Simulation summary

| compound | symmetry | case | lab value | functional | volume [Å3/atom] |
|---|---|---|---|---|---|
| monoclinic AuCsF6Rb | Cm, monoclinic | +1% biaxial strain in the (010) plane | - | r²SCAN | 18.3 |
| tetragonal Co4CuNb3 | I4/mmm, tetragonal | - | - | r²SCAN | 13.0 |
| ScTiCu4Al2 | P4/mmm | - | - | r2SCAN+rVV10 | 13.8 |
| tetragonal C2Sr | P42/mnm, tetragonal | - | C2Sr (I4/mmm): volume 19.09 Å³/atom (diffraction) | DFT-LDA | 19.3 |
| tetragonal Al2CoTi2 | I4mm, tetragonal | - | - | r²SCAN | 14.4 |
| rhombohedral ordered Mg0.5Cd0.5S | R3m, rhombohedral | -1.5% biaxial strain in the (0001) plane | - | CHGNet 0.3.0 (machine-learned potential) | 24.4 |
| trigonal C6HfNbTa4 | P3m1, trigonal | - | - | PET-MAD-S 1.6 (machine-learned potential) | 11.3 |
| cubic Mg6NSi2 | Fm-3m, cubic | - | - | r²SCAN | 16.7 |
| M-LiO8Ta3 | - | - | volume 11.41 Å³/atom (diffraction) | MACE-MPA-0 (machine-learned potential) | 11.9 |
| trigonal Ca2CdSe6Zn3 | P3m1, trigonal | - | - | r²SCAN | 27.5 |
| hexagonal Ag3Si | P63/mmc, hexagonal | - | - | r²SCAN | 16.7 |
| orthorhombic InIr2Y2 | Immm, orthorhombic | -3% biaxial strain in the (100) plane | - | HSE | 20.7 |